First-principles data

Task: estimate the GGA-PBE result for an Au(100) slab (I4/mmm) (11.9 Å thick).
Answer: work function φ 4.87 eV
When Au (Fm-3m) is measured, the work function is 5.22 eV ((100) face).

Q: What does GGA-PBEsol give for a L12 AlCu$_{3}$(111) slab (6.4 Å thick)?
A: The work function φ is 4.77 eV.

Task: estimate the GGA-PBEsol result for a EuGe2-type BaSi$_{2}$(11$\bar{2}$0) slab (10.1 Å thick).
Answer: work function φ 3.14 eV

Q: What does r2SCAN+D3(BJ)-ATM give for the (110) surface of TiAgAl2 (P4/mmm) (8.1 Å film)?
A: The work function φ is 4.35 eV.